Calculated properties

| Formula | Symmetry | Case | Functional | Remark | Result | experiment |
|---|---|---|---|---|---|---|
| AlInSrTe4 | P4/nbm, tetragonal | - | PBEsol | - | formation energy -0.77 eV per atom | - |
| AgAuSc | I4mm, tetragonal | - | rev-vdW-DF2 | - | formation energy -0.63 eV per atom | - |
| BaMn2Sn2 | I4/mmm | +2.25% shear strain between [100] and [001] | r²SCAN | - | mean distance to the nearest neighbour 2.960 Å; shortest distance from Ba to its first shell of neighbours 3.675 Å; longest distance from Ba to its first shell of neighbours 3.862 Å | - |
| cubic strontium titanate | Pm-3m, cubic | [110]–[001] shear strain: +2.25% | PBEsol | - | lowest optical phonon at the zone centre (negative if imaginary) -92.35 cm⁻¹; mean electronic relative permittivity 6.313; long-wavelength refractive index (mean over directions) 2.513 | unstrained SrTiO3 (Pm-3m): refractive index = 2.409 (single crystal, at 589 nm, Verneuil boule); unstrained SrTiO3 (cubic perovskite, Pm-3m): electronic permittivity = 5.1 (single crystal, ellipsometry) |
| Cu2GeLi | Fm-3m, cubic | - | r2SCAN+rVV10 | - | calculated band gap 0.00 eV | - |
| As2Mn3O2Sr2 | I-4m2, tetragonal | in the unit cell of Ba2Mn3As2O2 | MACE-MPA-0 (machine-learned potential) | without LO-TO splitting | highest zone-center phonon 357 cm⁻¹ | - |
| IrLu2Ni3 | R-3m, rhombohedral | - | r2SCAN-L | doubtful: it includes the strain energy of another functional's geometry | formation energy -0.61 eV per atom | - |
| CuF6Pt | R-3, rhombohedral | uniaxial strain ∥ [0001]: +1% | r²SCAN | - | density of states within about 0.2 eV of the Fermi level 0.646 states/eV per atom; spin polarisation near the Fermi level -100 %; largest spin moment on one atom 0.792 μB; energy relative to the unstrained cell 0.204 meV/atom; uniaxial stress, positive in tension 0.575 GPa | - |
| Be3Hg2ZnTe6 | P3m1 | - | MS0 | - | formation energy -0.31 eV per atom | - |
| boron nitride | P-6m2, hexagonal | - | HSE06 | - | calculated band gap 5.67 eV | optical gap = 6.04 eV (deep-UV cryogenic micro-photoluminescence of the exciton) |
| Br2IK | P63/mmc, hexagonal | - | BEEF-vdW | - | formation energy -1.15 eV per atom | - |
| ordered CsYMg0.5Cd0.5Se3 | Amm2, orthorhombic | - | PBEsol | - | static dielectric constant 12.1 | - |
| Hg4S3Se3Zn2 | P3m1, trigonal | - | r²SCAN | - | shear modulus (Hill average) 17.08 GPa; Young's modulus (Hill average) 46.60 GPa; elastic constant C11 75.94 GPa; elastic constant C12 45.45 GPa; elastic constant C13 42.27 GPa; elastic constant C33 107.7 GPa | - |
| ordered Hf0.5Zr0.5STe | P-3m1, trigonal | - | vdW-DF | - | lowest optical phonon at the zone centre (negative if imaginary) 24.08 cm⁻¹ | - |
| AuNa3Se2 | R-3c, rhombohedral | in the unit cell of Na3AuS2 | DD-r2SCANH | - | calculated band gap 3.92 eV | - |
| GeIKO6 | P312, trigonal | uniaxial strain ∥ [1-100]: -1.2% | HSE06 | - | calculated band gap 4.85 eV | - |
| AsNbS | Immm, orthorhombic | - | rev-vdW-DF2 | - | density of states within about 0.2 eV of the Fermi level 0.766 states/eV per atom | - |
| CrRh2 | P63/mmc, hexagonal | - | HSE06 | - | elastic constant C33 521.0 GPa; elastic constant C44 107.2 GPa; Poisson's ratio (Hill average) 0.262; longitudinal speed of sound in a polycrystal 6.628 km/s; transverse speed of sound in a polycrystal 3.763 km/s; elastic Debye temperature 532.7 K | - |
| WMo2O8 | P-3m1 | -1.5% biaxial strain in the (0001) plane | r2SCAN+rVV10 | - | calculated band gap 0.00 eV | - |
| Lu3MgO | Pm-3m, cubic | under biaxial strain of +1% in the (111) plane | HSE06 | - | volume 21.3 Å³ per atom | - |
| AgAl2CuSe4 | I-4, tetragonal | at p = 4 GPa | PBEsol | - | volume 21.5 Å³ per atom | - |
| Al2GaN3 | Immm, orthorhombic | uniaxial strain ∥ [010]: -2.4% | PBEsol | - | lowest optical phonon at the zone centre (negative if imaginary) 178.7 cm⁻¹; mean lattice thermal conductivity at 300 K 26.40 W/(m K); mean lattice thermal conductivity at 300 K with a single isotope of each element 26.62 W/(m K) | - |
| Ra2LaPO6 | Fm-3m | - | PET-MAD-S 1.6 (machine-learned potential) | - | volume 14.4 Å³ per atom | - |
| ordered Sr0.5Ca0.5PdAu4 | Imm2, orthorhombic | - | PET-OMat-S (machine-learned potential) | - | bulk modulus 98 GPa | - |
| ordered Sn0.2Ge0.7Si0.1 | P1, triclinic | - | r²SCAN | - | formation energy 0.03 eV per atom | - |
| Nb5W | Cmmm, orthorhombic | - | revTPSS | - | calculated band gap 0.00 eV | - |
| Ba2O6ScTa | P4/mmm, tetragonal | - | HSEsol | - | calculated smallest direct gap 4.381 eV | Ba2O6ScTa (Fm-3m): band gap = 4.66 eV (powder, diffuse reflectance) |
| Ge3La2S6 | R3m, rhombohedral | - | r²SCAN | - | density of states within about 0.4 eV of the Fermi level 0.258 states/eV per atom | - |
| Al4TaZr | F-43m, cubic | - | PET-MAD-S 1.6 (machine-learned potential) | - | longitudinal speed of sound in a polycrystal 6.553 km/s; transverse speed of sound in a polycrystal 4.081 km/s; elastic Debye temperature 527.3 K | - |
| Co2CuPt3 | P4/mmm, tetragonal | - | PBEsol+SOC | - | density of states within about 0.4 eV of the Fermi level 1.034 states/eV per atom; largest spin moment on one atom 1.901 μB; largest orbital moment on one atom, in size 0.079 μB | - |
| ordered Ga0.5Al0.5Te0.125Se0.875 | P3m1, trigonal | uniaxial strain ∥ [11-20]: +1% | rVV10 | - | energy relative to the unstrained cell 0.618 meV/atom; uniaxial stress, positive in tension 0.748 GPa | - |
| N3Y2Zr | P-3m1, trigonal | - | r²SCAN | - | calculated band gap 0.00 eV | - |